Relaxed structures from a DFT study of Ni on Ge's site in GeO2 (P42/mnm)

They can include metastable forms and reference structures, such as a clean host or a free molecule. Learned potentials proposed many of the starting structures, and made any amorphous part.

A periodic cell (Ge31NiO64, charge -2, atomic moments summing to 2 μB), relaxed in r2SCAN with forces of up to 0.10 eV/Å left:
96
Lattice="0 8.8233 -5.7402 8.8233 0 -5.7402 -8.8233 0 -5.7402" pbc="T T T"
O 0.892 7.932 -15.701
O -1.359 7.466 -14.343
O 0.852 3.56 -12.92
O -0.86 5.274 -12.914
Ge -2.207 6.617 -12.923
Ge 2.203 6.62 -12.916
O -3.551 7.964 -12.914
O 0.858 7.965 -12.909
O 5.264 7.971 -12.92
O -1.36 3.077 -11.482
Ge -0.007 4.4 -11.482
O -3.065 5.76 -11.482
O 1.346 5.754 -11.482
O -5.748 7.465 -11.482
O -1.352 7.473 -11.482
O 3.069 7.478 -11.482
Ge -4.425 8.818 -11.482
Ge 2.197 2.199 -10.062
Ge 6.625 6.626 -10.062
O 0.858 7.966 -10.055
O -0.892 0.894 -9.961
Ge -2.177 2.178 -10.037
O -3.551 3.551 -10.047
O 0.852 3.56 -10.043
O 5.271 3.553 -10.045
O -5.273 5.275 -10.047
O -0.86 5.274 -10.05
O 3.551 5.273 -10.045
Ge -6.648 6.648 -10.037
Ge -2.207 6.617 -10.041
Ge 2.203 6.621 -10.048
O -3.552 7.964 -10.05
O 5.263 7.971 -10.043
Ge -0.001 0.001 -8.647
O -3.097 1.366 -8.595
O 1.358 1.359 -8.603
O 5.726 1.367 -8.629
O -5.758 3.068 -8.606
O -1.367 3.098 -8.594
O 3.066 3.067 -8.617
O 7.456 3.098 -8.629
Ge -4.412 4.412 -8.614
Ge 0 4.413 -8.612
Ge 4.411 4.413 -8.61
O -7.458 5.727 -8.594
O 1.366 5.728 -8.629
O -3.067 5.758 -8.606
O 5.756 5.758 -8.617
O -5.727 7.459 -8.595
O -1.359 7.467 -8.62
O 3.096 7.459 -8.629
O 0.891 7.932 -7.262
O -5.265 0.854 -7.18
O -0.859 0.86 -7.169
O 3.551 0.861 -7.174
Ge -6.626 2.199 -7.161
Ge -2.205 2.205 -7.176
Ge 2.206 2.208 -7.182
Ge 6.646 2.178 -7.186
O -3.553 3.553 -7.178
O 0.86 3.552 -7.174
O 5.272 3.551 -7.176
O -5.272 5.273 -7.178
O -0.853 5.266 -7.18
O 3.55 5.274 -7.176
Ge -2.198 6.626 -7.161
Ge 2.176 6.648 -7.186
Ge -0.001 0.001 -5.742
Ge 4.424 0.008 -5.742
O -3.071 1.348 -5.742
O -7.428 1.397 -5.742
O 1.351 1.352 -5.742
O 5.747 1.36 -5.741
O -5.735 3.09 -5.741
O -1.348 3.071 -5.742
O 3.064 3.066 -5.742
Ge -4.412 4.413 -5.741
Ge 0.006 4.425 -5.742
Ge 4.411 4.413 -5.741
O -3.089 5.736 -5.741
O 1.359 5.748 -5.742
O -1.397 7.429 -5.741
O -5.264 0.854 -4.303
O -0.859 0.86 -4.315
O 3.55 0.861 -4.31
Ge -2.205 2.205 -4.308
Ge 2.206 2.208 -4.301
O 0.859 3.551 -4.31
O -0.853 5.265 -4.303
Ge -4.412 0.001 -2.872
Ge 4.411 0.001 -2.871
O 1.358 1.359 -2.88
Ge -0.001 4.413 -2.872
Ge -0.001 0.001 -2.837
O -0.893 0.894 -1.522
Ni -0.001 0.001 -0.002

A periodic cell (Ge31NiO64), relaxed in r2SCAN:
96
Lattice="0 8.8233 -5.7402 8.8233 0 -5.7402 -8.8233 0 -5.7402" pbc="T T T"
Ni -0.004 8.82 -17.213
O 0.851 7.969 -15.788
Ge -0.003 8.82 -14.357
Ge -0.003 4.409 -14.343
O 1.339 5.764 -14.346
O -1.349 7.475 -14.341
O 3.055 7.476 -14.346
Ge -4.415 8.82 -14.343
Ge 4.409 8.82 -14.343
O 0.856 3.553 -12.909
O -0.862 5.267 -12.909
Ge -2.211 6.613 -12.909
Ge 2.198 6.618 -12.907
O -3.556 7.961 -12.909
O 0.855 7.962 -12.911
O 5.265 7.961 -12.909
O 1.325 1.325 -11.475
O 3.044 3.045 -11.473
O -1.355 3.068 -11.474
Ge -4.415 4.409 -11.473
Ge -0.004 4.408 -11.473
Ge 4.409 4.409 -11.474
O -3.069 5.755 -11.474
O 1.342 5.757 -11.473
O 5.773 5.773 -11.474
O -5.755 7.468 -11.474
O -1.352 7.472 -11.474
O 3.06 7.475 -11.473
O 7.492 7.492 -11.474
Ge -4.415 8.82 -11.474
Ge -0.003 8.82 -11.474
Ge 4.409 8.821 -11.473
O -0.854 0.851 -10.048
Ge -2.205 2.199 -10.045
Ge 2.189 2.189 -10.036
O -3.556 3.549 -10.036
O 0.854 3.551 -10.038
O 5.267 3.55 -10.042
O -5.274 5.267 -10.036
O -0.862 5.267 -10.038
O 3.55 5.267 -10.043
Ge -6.625 6.618 -10.045
Ge -2.211 6.612 -10.038
Ge 2.198 6.619 -10.039
Ge 6.627 6.627 -10.035
O -3.557 7.961 -10.038
O 0.854 7.963 -10.036
O 5.265 7.961 -10.038
O -3.06 1.34 -8.606
O 1.344 1.343 -8.598
O 5.764 1.34 -8.601
O -5.764 3.059 -8.601
O -1.348 3.055 -8.606
O 3.059 3.059 -8.606
O 7.478 3.053 -8.6
Ge -4.415 4.408 -8.603
Ge -0.004 4.409 -8.604
Ge 4.408 4.408 -8.603
O -3.067 5.756 -8.601
O 1.34 5.763 -8.601
O 5.757 5.757 -8.606
O -1.349 7.475 -8.609
O 3.054 7.477 -8.6
Ge -0.003 8.821 -8.59
O -5.271 0.856 -7.169
O -0.861 0.855 -7.171
O 3.55 0.856 -7.169
Ge -6.634 2.19 -7.171
Ge -2.205 2.199 -7.167
Ge 2.204 2.205 -7.167
Ge 6.617 2.2 -7.161
O -3.557 3.549 -7.164
O 5.267 3.549 -7.17
O 0.856 3.55 -7.17
O -5.274 5.266 -7.164
O -0.861 5.266 -7.169
O 3.549 5.267 -7.17
Ge -2.195 6.628 -7.174
Ge 2.199 6.617 -7.161
O 0.848 7.968 -7.157
O -3.066 1.342 -5.733
O 1.345 1.345 -5.733
O 5.75 1.348 -5.733
O -1.349 3.06 -5.733
O 3.063 3.063 -5.733
Ge -0.002 4.409 -5.733
O 1.348 5.75 -5.733
O -5.272 0.855 -4.297
O -0.86 0.854 -4.296
O 3.55 0.856 -4.297
Ge -2.204 2.199 -4.299
Ge 2.204 2.205 -4.299
O 0.856 3.55 -4.297
O -0.863 5.264 -4.298
O 1.343 1.344 -2.868
O -0.856 0.848 -1.417

A periodic cell (Ge31NiO64, atomic moments summing to 1.9 μB), relaxed in r2SCAN:
96
Lattice="0 8.8233 -5.7402 8.8233 0 -5.7402 -8.8233 0 -5.7402" pbc="T T T"
O 0.847 7.977 -15.801
O 1.336 5.774 -14.361
O -1.349 7.476 -14.357
O 3.05 7.488 -14.361
O 0.866 3.57 -12.92
O -0.862 5.271 -12.917
Ge -2.206 6.619 -12.919
Ge 2.202 6.621 -12.92
O -3.553 7.964 -12.916
O 0.856 7.967 -12.921
O 5.254 7.958 -12.92
O -1.345 3.065 -11.48
Ge 0.004 4.415 -11.482
O -3.065 5.76 -11.482
O 1.343 5.765 -11.484
O -5.76 7.48 -11.484
O -1.348 7.477 -11.482
O 3.058 7.481 -11.484
Ge 4.409 8.82 -11.482
Ge 2.21 2.211 -10.055
Ge -6.623 6.624 -10.056
Ge 6.613 6.614 -10.056
O -0.863 0.864 -10.046
Ge -2.207 2.207 -10.047
O 5.275 3.549 -10.039
O -3.554 3.554 -10.047
O 0.862 3.566 -10.044
O -5.273 5.274 -10.048
O -0.861 5.272 -10.047
O 3.55 5.274 -10.042
Ge -2.206 6.618 -10.045
Ge 2.205 6.619 -10.049
O -3.554 7.963 -10.047
O 0.859 7.965 -10.046
O 5.258 7.961 -10.044
Ge -0.004 0.004 -8.621
O -3.06 1.344 -8.614
O 1.348 1.349 -8.616
O -5.759 3.066 -8.612
O -1.344 3.061 -8.614
O 3.065 3.067 -8.611
Ge -4.414 4.414 -8.611
Ge -0.001 4.413 -8.612
Ge 4.413 4.411 -8.613
O -3.066 5.759 -8.613
O 1.343 5.765 -8.61
O 5.757 5.759 -8.611
O -1.349 7.476 -8.607
O 3.059 7.481 -8.61
Ge 0.002 8.821 -8.602
O -5.259 0.864 -7.18
O -0.86 0.86 -7.178
O 3.553 0.863 -7.176
Ge -6.614 2.212 -7.168
Ge -2.206 2.206 -7.175
Ge 2.205 2.207 -7.179
Ge 6.622 2.202 -7.167
O -3.551 3.551 -7.181
O 0.86 3.554 -7.176
O 5.272 3.552 -7.175
O -5.276 5.277 -7.184
O -0.863 5.26 -7.179
O 3.553 5.271 -7.176
Ge -2.211 6.614 -7.168
Ge 2.205 6.618 -7.177
O 0.862 7.962 -7.177
Ge -4.41 0.006 -5.742
Ge 0 0.001 -5.742
O -3.059 1.345 -5.74
O 1.347 1.348 -5.742
O 5.758 1.345 -5.739
O -7.44 1.385 -5.741
O -5.741 3.084 -5.741
O -1.344 3.06 -5.74
O 3.064 3.066 -5.742
Ge -4.412 4.413 -5.742
Ge -0.005 4.41 -5.742
Ge 4.411 4.413 -5.742
O -3.084 5.741 -5.742
O 1.344 5.76 -5.744
O -1.384 7.441 -5.742
O -5.255 0.867 -4.303
O -0.857 0.858 -4.303
O 3.552 0.862 -4.307
Ge -2.203 2.204 -4.304
Ge 2.205 2.207 -4.304
O 0.861 3.554 -4.306
O -0.867 5.255 -4.303
Ge -4.412 0.001 -2.871
Ge 4.411 0.001 -2.871
O -3.05 1.337 -2.863
O 1.348 1.349 -2.866
O -1.337 3.051 -2.863
Ge -0.001 4.413 -2.871
O -0.849 0.849 -1.422
Ni -0.001 0.001 -0.001

A periodic cell (Ge31NiO64, charge -1, atomic moments summing to 1 μB), relaxed in r2SCAN:
96
Lattice="0 8.8233 -5.7402 8.8233 0 -5.7402 -8.8233 0 -5.7402" pbc="T T T"
O 0.86 7.968 -15.786
O -1.352 7.475 -14.355
O 0.865 3.574 -12.922
O -0.859 5.276 -12.919
Ge -2.204 6.622 -12.923
Ge 2.204 6.624 -12.922
O -3.55 7.966 -12.918
O 0.858 7.97 -12.923
O 5.254 7.963 -12.923
O -1.35 3.077 -11.484
Ge 0.001 4.414 -11.484
O -3.061 5.763 -11.484
O 1.346 5.767 -11.484
O -5.75 7.478 -11.484
O -1.347 7.48 -11.484
O 3.061 7.484 -11.485
Ge -2.185 2.192 -10.053
Ge 2.207 2.21 -10.061
O -3.549 3.553 -10.05
O -5.271 5.279 -10.05
Ge -6.635 6.64 -10.055
Ge 6.619 6.621 -10.063
O -0.858 0.867 -10.043
O 0.864 3.573 -10.045
O 5.276 3.553 -10.042
O -0.859 5.277 -10.049
O 3.552 5.279 -10.043
Ge -2.204 6.622 -10.045
Ge 2.205 6.624 -10.047
O -3.551 7.966 -10.05
O 0.859 7.969 -10.046
O 5.254 7.963 -10.045
Ge 0 0.005 -8.641
O -3.061 1.347 -8.615
O 1.355 1.356 -8.614
O -5.757 3.07 -8.612
O -1.344 3.068 -8.615
O 3.067 3.071 -8.616
Ge -4.41 4.416 -8.618
Ge 0.002 4.415 -8.614
Ge 4.413 4.416 -8.611
O -7.478 5.765 -8.616
O -3.063 5.761 -8.612
O 1.347 5.763 -8.613
O 5.76 5.761 -8.616
O -5.761 7.484 -8.616
O -1.352 7.475 -8.613
O 3.063 7.484 -8.613
O -5.251 0.869 -7.182
O -0.856 0.862 -7.181
O 3.554 0.866 -7.178
Ge -6.616 2.21 -7.166
Ge -2.202 2.207 -7.181
Ge 2.207 2.209 -7.183
Ge 6.638 2.191 -7.173
O -3.549 3.552 -7.186
O 0.862 3.555 -7.178
O 5.275 3.553 -7.178
O -5.273 5.279 -7.186
O -0.861 5.258 -7.183
O 3.553 5.278 -7.178
Ge -2.204 6.621 -7.165
Ge 2.188 6.64 -7.175
O 0.861 7.965 -7.185
Ge -4.412 0.004 -5.744
Ge 0.002 0.004 -5.744
Ge 4.416 0.004 -5.744
O -3.058 1.347 -5.744
O -7.424 1.4 -5.744
O 1.35 1.351 -5.744
O 5.753 1.354 -5.743
O -5.733 3.094 -5.743
O -1.343 3.064 -5.744
O 3.064 3.068 -5.744
Ge -4.41 4.415 -5.744
Ge 0.002 4.418 -5.744
Ge 4.413 4.416 -5.744
O -3.088 5.736 -5.744
O 1.353 5.753 -5.744
O -1.396 7.433 -5.744
O -5.251 0.869 -4.305
O -0.855 0.862 -4.305
O 3.554 0.866 -4.31
Ge -2.201 2.207 -4.306
Ge 2.207 2.209 -4.304
O 0.862 3.555 -4.309
O -0.862 5.257 -4.305
Ge -4.41 0.004 -2.874
Ge 4.413 0.004 -2.874
O -3.059 1.347 -2.872
O 1.355 1.356 -2.873
O -1.342 3.066 -2.872
Ge 0.001 4.415 -2.874
Ge 0.003 0.003 -2.846
O -0.856 0.864 -1.442
Ni 0.002 0.004 -0.003

A periodic cell (Ge31NiO64, charge -1, atomic moments summing to 2.9 μB), relaxed in r2SCAN:
96
Lattice="0 8.8233 -5.7402 8.8233 0 -5.7402 -8.8233 0 -5.7402" pbc="T T T"
O 0.878 7.945 -15.729
O -1.354 7.471 -14.346
O 0.853 3.554 -12.917
O -0.86 5.272 -12.915
Ge -2.207 6.617 -12.92
Ge 2.204 6.619 -12.916
O -3.553 7.965 -12.915
O 0.859 7.965 -12.91
O 5.27 7.97 -12.917
O -1.353 3.071 -11.482
Ge -0.005 4.406 -11.482
O -3.065 5.76 -11.482
O 1.347 5.756 -11.482
O -5.754 7.472 -11.481
O -1.351 7.474 -11.482
O 3.068 7.477 -11.482
Ge -4.419 8.82 -11.482
Ge 2.201 2.202 -10.053
Ge 6.622 6.623 -10.053
O 0.858 7.966 -10.052
O -0.879 0.879 -9.99
Ge -2.19 2.19 -10.042
O -3.551 3.552 -10.047
O 0.853 3.553 -10.046
O 5.27 3.554 -10.047
O -5.273 5.274 -10.047
O -0.86 5.272 -10.048
O 3.552 5.272 -10.047
Ge -6.635 6.636 -10.041
Ge -2.208 6.617 -10.044
Ge 2.204 6.62 -10.048
O -3.553 7.965 -10.048
O 5.27 7.97 -10.046
Ge 0 0 -8.628
O -3.084 1.359 -8.602
O 1.353 1.354 -8.606
O 5.739 1.36 -8.623
O -5.758 3.067 -8.609
O -1.359 3.084 -8.602
O 3.065 3.067 -8.615
O 7.464 3.085 -8.623
Ge -4.412 4.413 -8.613
Ge 0 4.413 -8.612
Ge 4.411 4.413 -8.61
O -7.465 5.74 -8.601
O 1.358 5.741 -8.622
O -3.066 5.758 -8.608
O 5.757 5.759 -8.615
O -5.74 7.466 -8.601
O -1.354 7.471 -8.618
O 3.083 7.466 -8.622
O -5.271 0.855 -7.177
O -0.859 0.86 -7.171
O 3.552 0.86 -7.175
Ge -6.623 2.202 -7.171
Ge -2.205 2.205 -7.176
Ge 2.206 2.208 -7.18
Ge 6.634 2.19 -7.182
O -3.554 3.554 -7.176
O 0.859 3.553 -7.175
O 5.272 3.552 -7.176
O -5.271 5.271 -7.176
O -0.854 5.272 -7.177
O 3.55 5.274 -7.176
Ge -2.201 6.624 -7.171
Ge 2.188 6.635 -7.181
O 0.877 7.946 -7.233
Ge -0.001 0.001 -5.742
Ge 4.418 0.005 -5.742
O -3.069 1.349 -5.742
O -7.455 1.37 -5.742
O 1.35 1.351 -5.742
O 5.753 1.354 -5.742
O -5.749 3.075 -5.742
O -1.348 3.07 -5.742
O 3.064 3.066 -5.742
Ge -4.412 4.413 -5.742
Ge 0.004 4.419 -5.742
Ge 4.411 4.413 -5.741
O -3.075 5.75 -5.742
O 1.352 5.755 -5.741
O -1.369 7.455 -5.742
O -5.271 0.855 -4.306
O -0.86 0.86 -4.314
O 3.552 0.86 -4.308
Ge -2.205 2.206 -4.308
Ge 2.207 2.208 -4.304
O 0.858 3.553 -4.308
O -0.855 5.271 -4.306
Ge -4.412 0.001 -2.871
Ge -0.002 0.002 -2.855
Ge 4.411 0.001 -2.871
O 1.353 1.354 -2.878
Ge -0.001 4.412 -2.871
O -0.88 0.88 -1.494
Ni -0.001 0.001 -0.001

A periodic cell (Ge31NiO64, charge +2), relaxed in r2SCAN with forces of up to 0.38 eV/Å left:
96
Lattice="0 8.8233 -5.7402 8.8233 0 -5.7402 -8.8233 0 -5.7402" pbc="T T T"
O 1.047 8.315 -15.947
O 1.317 5.828 -14.408
O -1.284 7.473 -14.392
O 0.876 3.512 -12.915
O -0.838 5.262 -12.93
Ge -2.183 6.63 -12.927
Ge 2.179 6.641 -12.931
O -3.538 7.989 -12.929
O 0.844 8.003 -12.945
O 5.254 7.952 -12.922
O 2.956 2.955 -11.473
O -1.34 3.054 -11.485
Ge -0.001 4.403 -11.484
Ge 4.41 4.445 -11.479
O -3.045 5.765 -11.5
O 1.333 5.758 -11.498
O -5.721 7.46 -11.493
O -1.331 7.475 -11.492
O 3.05 7.471 -11.494
Ni 8.647 8.754 -11.537
O 1.407 0.685 -11
O -0.934 0.815 -10.059
Ge -2.23 2.209 -10.054
O 0.85 3.489 -10.061
O -3.52 3.567 -10.057
O 5.233 3.553 -10.054
O -5.212 5.24 -10.058
O 3.524 5.255 -10.058
Ge -6.469 6.525 -10.07
Ge -2.192 6.616 -10.065
Ge 2.186 6.622 -10.055
O -0.849 5.253 -10.048
Ge 6.591 6.619 -10.047
O -3.553 7.958 -10.047
O 0.86 7.973 -10.047
O 5.256 7.963 -10.046
Ge 2.245 2.226 -9.927
O -5.71 3.098 -8.693
Ge -0.08 0.114 -8.56
O -3.094 1.362 -8.605
O -1.346 3.041 -8.607
O 3.074 3.091 -8.563
Ge -4.357 4.42 -8.616
Ge -0.005 4.398 -8.608
Ge 4.414 4.441 -8.61
O -3.059 5.754 -8.626
O 1.339 5.752 -8.617
O 5.759 5.781 -8.609
O -5.774 7.488 -8.64
O -1.362 7.479 -8.628
O 3.04 7.481 -8.606
Ge 4.398 8.819 -8.616
O 1.316 1.388 -8.547
Ge -6.506 2.302 -7.313
O -5.317 0.857 -7.159
O 3.542 0.856 -7.179
Ge -2.232 2.22 -7.166
Ge 6.603 2.218 -7.172
O -3.597 3.54 -7.158
O 0.868 3.58 -7.157
O 5.284 3.568 -7.196
O -5.306 5.24 -7.19
O -0.869 5.269 -7.184
O 3.549 5.274 -7.17
Ge -2.218 6.61 -7.209
Ge 2.19 6.618 -7.178
O 0.788 7.954 -7.182
O -0.906 0.877 -7.133
Ge 2.213 2.223 -7.137
O 5.739 1.355 -5.75
Ge 4.451 4.402 -5.765
O -3.074 5.768 -5.754
O -1.4 7.454 -5.766
Ge -4.391 0.004 -5.735
Ge -0.002 0.003 -5.73
Ge 4.399 -0.001 -5.746
O -3.082 1.359 -5.733
O 1.333 1.355 -5.737
O -1.366 3.078 -5.738
O 3.084 3.068 -5.735
Ge -0.021 4.422 -5.741
O 1.323 5.821 -5.709
O -5.237 0.887 -4.278
O -0.855 0.871 -4.304
O 3.537 0.851 -4.308
Ge -2.211 2.212 -4.305
Ge 2.2 2.201 -4.335
O 0.869 3.571 -4.311
O -0.885 5.269 -4.314
Ge -4.39 0.006 -2.863
Ge -0.013 0.001 -2.879
O -3.053 1.348 -2.866
O 1.362 1.362 -2.859
O -1.342 3.059 -2.871
Ge -0.011 4.412 -2.89
O -0.852 0.881 -1.447

A periodic cell (Ge31NiO64, charge +1, atomic moments summing to 2.8 μB), relaxed in r2SCAN:
96
Lattice="0 8.8233 -5.7402 8.8233 0 -5.7402 -8.8233 0 -5.7402" pbc="T T T"
Ni -0.003 8.82 -17.214
O 0.846 7.971 -15.79
O 1.334 5.768 -14.351
O 3.05 7.482 -14.351
Ge -0.003 4.408 -14.344
O -1.351 7.472 -14.348
Ge -4.415 8.82 -14.343
Ge 4.408 8.82 -14.344
O 0.862 3.561 -12.908
O -0.864 5.267 -12.91
Ge -2.208 6.615 -12.908
Ge 2.199 6.617 -12.911
O -3.556 7.96 -12.91
O 0.854 7.962 -12.912
O 5.257 7.955 -12.909
O 1.374 1.375 -11.473
O -1.346 3.062 -11.472
O 3.075 3.075 -11.473
Ge -4.415 4.408 -11.473
Ge -0.003 4.414 -11.473
Ge 4.408 4.409 -11.473
O 5.741 5.741 -11.473
O -3.068 5.756 -11.473
O 1.341 5.759 -11.475
O 7.442 7.442 -11.473
O -5.762 7.477 -11.475
O -1.35 7.474 -11.473
O 3.058 7.475 -11.475
Ge -4.409 8.82 -11.473
Ge -0.003 8.82 -11.474
Ge 4.403 8.82 -11.473
O -0.864 0.857 -10.04
Ge -2.211 2.205 -10.041
Ge 2.21 2.209 -10.038
O -3.556 3.55 -10.039
O 5.271 3.546 -10.033
O 0.86 3.556 -10.039
O -5.276 5.269 -10.04
O -0.864 5.267 -10.037
O 3.548 5.269 -10.035
Ge -6.622 6.615 -10.048
Ge -2.208 6.615 -10.038
Ge 2.202 6.616 -10.04
Ge 6.607 6.606 -10.039
O -3.557 7.959 -10.037
O 0.857 7.96 -10.038
O 5.26 7.957 -10.039
Ge -0.006 0 -8.61
O -3.063 1.34 -8.606
O 1.345 1.345 -8.607
O -5.759 3.064 -8.605
O -1.346 3.057 -8.605
O 3.064 3.064 -8.601
Ge -4.416 4.41 -8.605
Ge -0.003 4.409 -8.604
Ge 4.41 4.407 -8.602
O -3.07 5.754 -8.605
O 1.341 5.76 -8.601
O 5.753 5.754 -8.601
O -1.351 7.472 -8.599
O 3.057 7.477 -8.601
Ge 0 8.817 -8.597
O -5.267 0.86 -7.167
O -0.863 0.857 -7.169
O 3.55 0.858 -7.17
Ge -6.614 2.211 -7.168
Ge -2.208 2.201 -7.167
Ge 2.202 2.202 -7.169
Ge 6.615 2.202 -7.159
O -3.555 3.548 -7.172
O 0.857 3.55 -7.169
O 5.269 3.548 -7.167
O -5.278 5.271 -7.174
O -0.866 5.261 -7.168
O 3.549 5.268 -7.167
Ge -2.217 6.608 -7.168
Ge 2.205 6.612 -7.165
O 0.857 7.96 -7.168
O -3.064 1.342 -5.732
O 1.344 1.344 -5.733
O 5.755 1.34 -5.732
O -1.348 3.058 -5.732
O 3.061 3.061 -5.733
Ge -0.004 4.403 -5.733
O 1.34 5.755 -5.735
O -5.264 0.862 -4.298
O -0.861 0.855 -4.295
O 3.55 0.857 -4.297
Ge -2.205 2.2 -4.296
Ge 2.202 2.202 -4.297
O 0.858 3.55 -4.297
O -0.869 5.257 -4.298
O -3.056 1.335 -2.856
O 1.345 1.345 -2.859
O -1.341 3.049 -2.855
O -0.853 0.846 -1.417

A periodic cell (Ge77NiO156, charge -2, atomic moments summing to 2 μB), relaxed in r2SCAN:
234
Lattice="0 13.235 2.8701 -13.235 0 2.8701 8.8233 4.4117 11.4803" pbc="T T T"
Ni 0 0 0
O -5.281 0.857 1.434
Ge -2.173 2.173 1.445
O -0.857 5.282 1.433
O -0.891 0.891 1.522
O -7.479 1.35 2.871
O -11.835 1.399 2.869
O -3.104 1.372 2.891
O 1.362 1.362 2.876
O -10.136 3.099 2.87
O -5.758 3.063 2.873
O -1.372 3.104 2.891
Ge -8.819 4.416 2.87
Ge -4.404 4.404 2.869
Ge -0.007 4.414 2.871
O -7.473 5.762 2.87
O -3.063 5.758 2.873
O 1.349 5.759 2.872
O -5.762 7.473 2.87
O -1.35 7.479 2.872
Ge -4.416 8.819 2.87
Ge 0.005 8.836 2.87
O -3.099 10.136 2.87
O -1.4 11.835 2.871
O -9.663 0.862 4.314
Ge -11.034 2.202 4.287
Ge -6.622 2.206 4.307
Ge -2.202 2.202 4.305
Ge 2.206 2.207 4.294
O -12.375 3.573 4.314
O -7.949 3.566 4.31
O -3.558 3.557 4.317
O 0.86 3.561 4.308
O -9.67 5.288 4.308
O -5.272 5.272 4.303
O -0.853 5.283 4.311
Ge -11.031 6.617 4.304
Ge -6.622 6.621 4.307
Ge -2.206 6.622 4.307
Ge 2.203 6.621 4.303
O -3.566 7.949 4.31
O -7.969 7.968 4.307
O 0.855 7.954 4.305
O -9.689 9.689 4.302
O -5.288 9.67 4.308
O -0.862 9.663 4.314
Ge -6.617 11.031 4.304
Ge -2.202 11.034 4.288
O -3.573 12.374 4.314
O 0.89 12.344 4.392
O -10.164 3.072 5.732
O -5.759 3.064 5.744
O -1.351 3.068 5.744
O 3.064 3.064 5.734
Ge -8.827 4.412 5.737
Ge -4.415 4.415 5.742
Ge -0.001 4.414 5.739
O -7.477 5.762 5.742
O -3.064 5.759 5.743
O 1.347 5.759 5.741
O -10.173 7.479 5.74
O -5.762 7.477 5.742
O -1.35 7.475 5.746
O 3.061 7.476 5.74
Ge -8.839 8.839 5.739
Ge -4.413 8.826 5.738
Ge 0.005 8.823 5.742
O -11.878 10.159 5.74
O -7.479 10.173 5.74
O -3.072 10.164 5.733
O -10.16 11.879 5.74
O -5.759 11.886 5.743
O -1.362 11.873 5.747
Ge -8.837 13.23 5.74
Ge -4.414 13.242 5.741
Ge 0 13.235 5.705
O 1.371 10.131 5.761
Ge -6.619 2.207 7.179
Ge -2.206 2.206 7.175
O -7.965 3.556 7.175
O -3.556 3.556 7.178
O 0.859 3.555 7.173
O 5.262 3.551 7.171
O -9.682 5.273 7.175
O -5.272 5.272 7.177
O -0.856 5.271 7.177
O 3.54 5.263 7.17
Ge -6.623 6.623 7.175
Ge -2.207 6.619 7.178
Ge 2.205 6.617 7.175
O -7.971 7.971 7.172
O -3.556 7.965 7.176
O 0.851 7.952 7.181
O -9.69 9.691 7.177
O -5.273 9.682 7.175
O -0.86 9.674 7.18
O 3.557 9.679 7.189
Ge -6.621 11.032 7.174
Ge -2.207 11.029 7.165
Ge 2.203 11.032 7.175
Ge -11.063 11.063 7.184
O -7.955 12.38 7.175
O -3.562 12.375 7.179
O 0.859 12.375 7.183
O -5.283 14.089 7.181
O -0.859 14.094 7.183
O -5.763 3.061 8.611
O -1.343 3.061 8.606
O 3.063 3.062 8.604
Ge -8.825 4.413 8.609
Ge -4.412 4.413 8.621
Ge 0.002 4.41 8.61
Ge 4.412 4.416 8.609
O -7.482 5.763 8.606
O -3.06 5.763 8.61
O 1.347 5.758 8.609
O 5.72 5.783 8.589
O -5.763 7.482 8.606
O -1.348 7.475 8.616
O 3.064 7.473 8.61
Ge -8.835 8.835 8.608
Ge -4.413 8.825 8.609
Ge 0.002 8.821 8.612
Ge 4.423 8.812 8.613
O -7.476 10.174 8.61
O -3.064 10.171 8.605
O 1.352 10.165 8.615
O -10.132 11.864 8.631
O -5.759 11.889 8.611
O -1.351 11.884 8.611
O 3.07 11.884 8.615
Ge -8.823 13.23 8.611
Ge -4.414 13.237 8.61
Ge 0.001 13.234 8.6
Ge 4.413 13.233 8.612
O -7.475 14.585 8.616
O -3.068 14.586 8.614
O 1.351 14.586 8.61
O -3.553 3.553 10.037
O 0.872 3.558 10.04
O -5.271 5.271 10.037
O -0.85 5.271 10.041
O 3.543 5.267 10.046
Ge -6.615 6.615 10.046
Ge 2.209 6.614 10.047
Ge 6.651 6.584 10.036
O -7.968 7.968 10.031
O -3.551 7.973 10.04
O 0.861 7.964 10.046
O 5.279 7.956 10.044
O -5.263 9.695 10.04
O -0.855 9.682 10.045
O 3.559 9.676 10.048
Ge -6.617 11.03 10.045
Ge -2.205 11.028 10.043
Ge 2.212 11.024 10.045
O -3.555 12.376 10.044
O 0.86 12.375 10.043
O 5.271 12.374 10.046
O -5.271 14.092 10.048
O -0.856 14.091 10.043
O 3.554 14.09 10.045
Ge 2.207 15.44 10.042
Ge -2.205 6.618 10.056
O -7.952 12.384 10.05
O -9.674 14.096 10.05
Ge -4.412 4.411 11.516
Ge 0.002 4.405 11.479
Ge 4.426 4.417 11.481
O -3.05 5.773 11.473
O 1.347 5.761 11.478
O 5.748 5.768 11.481
O -5.783 7.516 11.459
O -1.34 7.483 11.487
O 3.067 7.474 11.481
O 7.467 7.487 11.48
Ge -4.417 8.823 11.479
Ge 0.001 8.82 11.483
Ge 4.428 8.807 11.481
O -7.473 10.171 11.48
O -3.062 10.171 11.475
O 1.351 10.17 11.478
O 5.761 10.168 11.481
O -5.759 11.888 11.48
O -1.348 11.888 11.477
O 3.065 11.885 11.478
Ge -4.41 13.233 11.481
Ge 0.004 13.231 11.478
Ge 4.415 13.235 11.483
O -7.476 14.583 11.486
O -3.061 14.578 11.477
O 1.347 14.583 11.477
O 5.753 14.575 11.488
O -5.302 5.302 12.828
O -0.839 5.272 12.906
Ge -2.209 6.613 12.932
Ge 2.206 6.616 12.917
O -3.55 7.984 12.906
O 0.876 7.976 12.913
O 5.277 7.958 12.919
O -5.267 9.692 12.916
O -0.845 9.698 12.91
O 3.557 9.678 12.914
Ge -6.615 11.026 12.917
Ge -2.206 11.025 12.914
Ge 2.21 11.025 12.914
Ge 6.619 11.03 12.917
O -3.558 12.363 12.91
O 0.861 12.374 12.918
O 5.259 12.359 12.913
O -5.271 14.085 12.912
O -0.854 14.089 12.904
O 3.538 14.081 12.911
O 7.963 14.074 12.907
Ge -6.618 15.44 12.926
Ge -2.209 15.444 12.916
Ge 2.21 15.44 12.914
Ge 6.622 15.444 12.934
O 5.251 16.785 12.907
O -3.062 10.168 14.349
O -5.761 11.888 14.348
O -1.349 11.889 14.347
Ge -4.405 13.233 14.35
O -3.04 14.542 14.329
O 1.346 14.584 14.347
O -5.773 16.285 14.344
O -1.308 16.275 14.329
O 3.067 16.297 14.349
Ge -4.417 8.81 14.35
Ge -0.008 13.243 14.352
O -3.521 16.755 15.698
O -3.555 12.365 15.787
Ge -2.239 15.474 15.775
O 0.869 16.79 15.787
